First-principles data

| Compound | Space group | Case | Functional | Remark | Result | lab value |
|---|---|---|---|---|---|---|
| ZrNbSi2 | Pmmm | at 2.5 GPa | DFT (PBE) | - | theoretical band gap 0.00 eV | - |
| MoCo2 | Fd-3m | +2.4% biaxial strain in the (001) plane | DFT (LDA) | - | density of states within about 0.2 eV of the Fermi level 1.925 states/eV per atom; largest spin moment on one atom 0.000 μB | - |
| In5Al2GaS8 | C2 | - | optB88-vdW | doubtful: it includes the strain energy of another functional's geometry | energy of formation -0.83 eV per atom | - |
| zinc-blende InAs | - | +3% biaxial strain in the (110) plane | r2SCAN+D4 | without LO-TO splitting | top optical phonon 205 cm⁻¹ | unstrained InAs (zincblende, F-43m): highest zone-centre phonon = 217.4 cm⁻¹ (300 K, polarized micro-Raman) |
| Sn2GeSiO8 | P2/m | -2% biaxial strain in the (001) plane | r2SCAN+D3(BJ) | - | energy relative to the unstrained cell 9.132 meV/atom; mean in-plane stress, positive in tension -7.133 GPa | - |
| Mo3VS7Se | Cm | at 6 GPa | GFN1-xTB (tight binding) | - | density of states within about 0.4 eV of the Fermi level 0.393 states/eV per atom | - |
| RhCo | R-3m | +3.6% biaxial strain in the (11-20) plane, other dimensions held | LAK | - | net moment 1.58 μB per atom | - |
| LaTe2 | P63/mmc | - | PBE+D3(BJ) | doubtful | density of states within about 0.4 eV of the Fermi level 0.597 states/eV per atom | - |